Ca3ZnSn2 (P4/mmm)
functional: PBEsol
average volume per atom: 26 Å³ per atom

Cs2SeI4 (I4/mmm), +1.2% (001) biaxial strain
functional: WC
average volume per atom: 51 Å³ per atom

CaGaAlSe2S2 (P21), -0.8% (010) biaxial strain
functional: PBEsol
average volume per atom: 24 Å³ per atom

Y6AgAu3In2 (I4mm)
functional: r2SCAN
average volume per atom: 24 Å³ per atom

ordered Hf0.25Zr0.75Zn (Im-3m)
functional: MACE-MPA-0 (machine-learned potential)
average volume per atom: 18 Å³ per atom

In2BiSbSe4 (P2/m)
functional: LDA
average volume per atom: 26 Å³ per atom

tantalum tetratelluride (TaTe4) (P4/mcc)
functional: BEEF-vdW
average volume per atom: 31 Å³ per atom
experiment: TaTe4 (P4cc): volume 28.89 Å³/atom (diffraction)

ordered Ta0.75Nb0.25N (Pmm2)
functional: SevenNet-0 (machine-learned potential)
average volume per atom: 11 Å³ per atom

tristrontium aluminate (Sr3Al2O6) (I4/mmm), -0.8% (001) biaxial strain
functional: PET-OMAD-S+D3(BJ) (machine-learned potential)
average volume per atom: 12 Å³ per atom

Zn2P (C2/m)
functional: r2SCAN
average volume per atom: 16 Å³ per atom

InAl5AsSb5 (P3m1), under 1.5 GPa
functional: HSE06
average volume per atom: 28 Å³ per atom

Zn2PbGeP4 (I-4)
functional: SevenNet-l3i5+D3(BJ) (machine-learned potential)
average volume per atom: 22 Å³ per atom